{"compound": "NaKTeCl6", "space_group": "P312, trigonal", "method": "r²SCAN", "volume [Å^3/atom]": 31.3}
{"compound": "PbSnGe2Te6", "space_group": "P312, trigonal", "system": "-1% biaxial strain in the (0001) plane", "method": "LDA", "remark": "without LO-TO splitting", "highest optical phonon frequency at Γ [cm-1]": 269}
{"compound": "InMgCa", "space_group": "P4/nmm, tetragonal", "method": "SCAN", "DOS within ~0.2 eV of E_F [states/eV per atom]": 0.424}
{"compound": "Ni2W", "space_group": "Cmcm, orthorhombic", "method": "SevenNet-0 (machine-learned potential)", "lowest optical phonon frequency at Γ (imaginary shown as negative) [cm-1]": 102.3}
{"compound": "AuLu3O6", "space_group": "P-1, triclinic", "system": "on the lattice of Lu3CuO6", "method": "HSE06", "theoretical minimum direct energy gap [eV]": 3.945}
{"compound": "HP1-SiS2", "space_group": "P21/c", "system": "at 8 GPa", "method": "LDA", "volume [Å^3/atom]": 17.5, "expt.": "SiS2 (I-42d) at ambient pressure: volume = 21.34 Å³/atom (diffraction)"}
{"compound": "Ga2CuTi2Zr", "space_group": "I4/mmm, tetragonal", "method": "MACE-MPA-0 (machine-learned potential)", "stiffness matrix element C44 [GPa]": 74.93, "ν_H": 0.309, "polycrystalline longitudinal elastic wave velocity v_l [km s⁻¹]": 5.244, "transverse wave speed c_T in a polycrystalline solid [km s⁻¹]": 2.755, "elastic Debye temperature θ_D [K]": 361.6}
{"compound": "CaCdAsH", "space_group": "P63mc", "system": "on the lattice of CaCdPH", "method": "evGW0@PBEsol", "theoretical minimum direct energy gap [eV]": 2.382}
{"compound": "Cu2MgGeSe4", "space_group": "I-42m, tetragonal", "system": "-1.5% uniaxial strain along [001]", "method": "PET-OMat-S (machine-learned potential)", "volume [Å^3/atom]": 23.2}
{"compound": "MoNbSi4", "space_group": "C2/m, monoclinic", "system": "at 6 GPa", "method": "PBEsol", "volume [Å^3/atom]": 13.5}
{"compound": "GaIn2Sc2N5", "space_group": "R-3m, rhombohedral", "method": "PBEsol", "remark": "without LO-TO splitting", "highest optical phonon frequency at Γ [cm-1]": 621}
{"compound": "AlGaSrS4", "space_group": "P4/nbm, tetragonal", "method": "r²SCAN+rVV10+SOC", "orientationally averaged effective hole mass (harmonic average) [m0]": 0.894}